DFT results

crystal; space group; case; theory; remark; highest-frequency Γ mode without LO–TO splitting [cm⁻¹]; measured
magnesium carbodiimide; I-42d, tetragonal; -; GGA-PBEsol; without LO-TO splitting; 2128; -
titanium monosulphide; P-6m2, hexagonal; -; GGA-PBEsol; without LO-TO splitting; 388; -
Ir1 Mn1 Ni1 Pt1; Pmmm, orthorhombic; constrained to the VNiIrPt lattice; r2SCAN meta-GGA; without LO-TO splitting; 252; -
ordered W0.5Mo0.5S1.5Se0.5; P3m1, trigonal; +3.6% [0001] uniaxial strain; GFN1-xTB (tight binding); "doubtful: it relaxed to a cell whose proportions differ from the given one's by over 8%; without LO-TO splitting"; 419; -
K2 Li2 S4 Ti1; C222, orthorhombic; -; GGA-PBEsol; without LO-TO splitting; 506; -
Ti2RhPtIn2; P-6m2; -; SevenNet-l3i5 (machine-learned potential); without LO-TO splitting; 207; -
tetragonal perovskite lead(II) titanate; -; -; r2SCAN meta-GGA; without LO-TO splitting; 741; highest zone-centre phonon 794 cm⁻¹ (tetragonal, single crystal, A1(LO3) mode, Raman)
open-framework elemental silicon (Si24); -; (010) biaxial strain, ε = -0.5%; r2SCAN meta-GGA; without LO-TO splitting; 540; unstrained Si (diamond cubic, Fd-3m): highest zone-centre phonon 520 cm⁻¹ (single crystal, micro-Raman)